HSE06 run on triclinic CuI₃ (P-1, no. 2), neutral Cu vacancy, 32-atom cell, Cu-rich (remark: doubtful: it includes the strain energy of another functional's geometry) finished: formation energy E_f = 1.06 eV
r²SCAN+SOC run on tetragonal Nb₃Au(110) surface (P4/mmm, no. 123), 7.1 Å film finished: workfunction = 4.42 eV
HSE06+D3 run on Zr2TiSe6 (C2/m) finished: volume = 24.7 Å3/atom
WC run on monoclinic Cs₂SnHg₂Te₄(010) surface (C2/m, no. 12), 9.4 Å film (remark: doubtful: it includes the strain energy of another functional's geometry) finished: E_surf = 0.29 J/m²
PBEsol run on tetragonal YZnSbO (P4/nmm, no. 129) finished: C33 = 104.4 GPa, C44 = 10.46 GPa, VRH Poisson's ratio = 0.344
PBEsol+DMFT run on elpasolite Rb₂NaCuF₆, Cd incorporated on the Cu sublattice, 1 in 4 finished: max. long-lived d moment (PM state) = 1.769 μB, largest instantaneous d-electron local moment = 1.822 μB
HSE06 run on In2Ga6P7As (R3m), Si substituting for Ga (site 5 of 6), 1 in 18 (remark: doubtful: it includes the strain energy of another functional's geometry) finished: substitution energy E_sub = 1.78 eV
HISS run on monoclinic Mo₂Si₃C₅ (Cm, no. 8) finished: N(E) within ~0.4 eV of E_F = 0.147 states/eV per atom
r2SCAN run on Mg3CdTe4 (P-4m2), As substituting for Te (next to 2 Cd and 2 Mg), 1 in 16 finished: computed widest band gap in the vicinity of the Fermi level = 2.298 eV, computed energy gap between occupied and unoccupied states = 0.000 eV [observed: Mg3CdTe4 (alloy, F-43m): band gap = 2.8 eV (film)]
TASK run on tetragonal Li₂RaSnSe₄(100) surface (I-42m, no. 121), 3.6 Å film finished: CBM depth below vacuum = 2.92 eV
r²SCAN+rVV10 run on monoclinic NbSnPt₂S₈ (C2/m, no. 12) finished: lattice parameter along the a axis = 22.84 Å, unit-cell edge length b = 3.533 Å, c = 6.281 Å
r²SCAN-L run on ZrNbAl4 (F-43m) finished: N(E) within ~0.4 eV of E_F = 0.421 states/eV per atom